First-principles data

According to r²SCAN+rVV10, LaSb$_5$O$_9$ [Cm, no. 8] has a density of 6.11 g/cm³, an energy above competing phases of 115 meV/atom and a cohesive energy of 4.68 eV/atom. According to r2SCAN, the (10-10) Cd$_5$TeSe$_4$ surface [P3m1, no. 156] has a surface energy of 0.29 J/m². At the r2SCAN level, rock salt zinc oxide shows a calculated band gap of 1.57 eV. In the lab, ZnO (phase not stated) shows a band gap of 3.37 eV (intrinsic ZnO). At the the RPA on the spins' coupling (on r²SCAN+U's orbitals) level, MnY₂S₄ [Cmc2₁, orthorhombic] (remark: too small to rank the orders) shows a lead of parallel spins by the RPA of -5 meV per magnetic atom. At the r2SCAN level, the (100) NiNdO$_3$ surface [Pnma, no. 62] shows a surface energy of 1.47 J/m². According to GW (G0W0@r²SCAN), silicon-I has a calculated band gap of 1.32 eV. In experiments on it, the band gap is 1.1 eV (bulk). At the r2SCAN level, the (10-12) surface of Sc2Al [P63/mmc] shows a work function of 3.66 eV. At the r²SCAN+DMFT at 600 K with a fixed double counting, paramagnetic level, AlMnB [C2/m, no. 12] shows a paramagnet's gap by DMFT of 0.0 eV, a mass enhancement by DMFT of 1.33, an electronic heat capacity coefficient γ by DMFT, per formula unit of 1.5 mJ/(mol K²), a largest instantaneous local moment along one axis by DMFT of 1.82 μB and a paramagnet's largest lasting local moment along one axis by DMFT of 0.14 μB. At the G0W0@r²SCAN (with r²SCAN's spin-orbit coupling added) level, Sr$_3$As$_4$ [Fdd2, no. 43] shows a calculated least direct gap by G0W0 with spin-orbit coupling of 1.58 eV and a calculated excess of the least direct gap over the band gap by G0W0 with spin-orbit coupling of 0.27 eV. At the r2SCAN level, half-Heusler yttrium palladium bismuthide shows a relative energy of the ZrBeSi-type form of 195 meV per atom. According to r2SCAN, Ti$_9$ScN$_9$ [P-1, no. 2] has a calculated band gap of 0.00 eV. At the r2SCAN level, SiPN$_3$ [P2$_1$, no. 4] shows a net magnetic moment of 0.00 μB per atom. According to r2SCAN, V$_{12}$Ag$_5$O$_{32}$ [Cm, no. 8] has a bulk modulus of 65 GPa. At the r²SCAN+rVV10 level, Bi$_4$O$_7$ [P-1, no. 2] shows a bulk modulus of 91 GPa. Experiment gives it a bulk modulus of 101 GPa (synchrotron powder XRD in a diamond anvil cell). According to r2SCAN, MgAg$_6$F$_{12}$ [R-3, no. 148] has a largest atomic moment of 0.42 μB, a magnetisation of 0.17 T, a size of the spin polarisation at Fermi level of 100 % and a lead of parallel spins over the best other order of 7 meV per magnetic atom. According to r2SCAN, the (211) NbHf$_4$ScSi$_4$ surface [P4/m, no. 83] has a surface energy of 2.07 J/m².